Computed values

Bi3Te2S in P-3m1, point defect S_i[0], 36-site supercell | LDA | calculated gap between filled and empty levels: 0.000 eV
ordered Hf0.25Zr0.75C in Pm-3m | r2SCAN | density: 8.033 g/cm³ | mean distance to the nearest neighbour: 2.347 Å | lattice constant a: 4.694 Å | mean distance from Hf to its 6 nearest neighbours: 2.347 Å | mean distance from Zr to its 6 nearest neighbours: 2.347 Å
TaWS3Se in P3m1, Bi substituting for Se (next to 3 W), 1 in 6 | LDA | density of states within about 0.4 eV of the Fermi level: 0.474 states/eV per atom
Fe2AlB2 in Cmmm | PBEsol | net magnetic moment: 0.5 μB per atom [lab value: saturation moment per atom 0.5 μB (orthorhombic AlFe2B2 type, powder, SQUID magnetometry)]
Ga5InP5As in P1 | PBE | calculated band gap: 0.5 eV
ZrVS4 in Pc | MACE-MPA-0 (machine-learned potential) | volume: 18 Å³ per atom
CuZnO2 in P3m1 | PBEsol | volume: 12 Å³ per atom
Ir5CoAl6 in Cmmm, (010) surface, 6.4 Å film | PBE | density of states within about 0.2 eV of the Fermi level: 0.517 states/eV per atom | spin polarisation near the Fermi level: -15.23 % | largest spin moment on one atom: 0.824 μB
wurtzite BP (10-10) surface, slab thickness = 16.6 Å | LDA (remark: doubtful: it includes the strain energy of another functional's geometry) | surface energy: 1.7 J/m²
LiNH2O3 in P21/c, 2D form, thickness of 2 layers | HSE06@PBE | ionization potential: 6.9 eV
Ga3PAsSb in P3m1, neutral Ga-on-As antisite, 24-atom cell | revPBE | density of states within about 0.4 eV of the Fermi level: 0.205 states/eV per atom
tetragonal LaOCl (1 0 0) surface, slab thickness = 10.3 Å | WC | ionization potential: 5.6 eV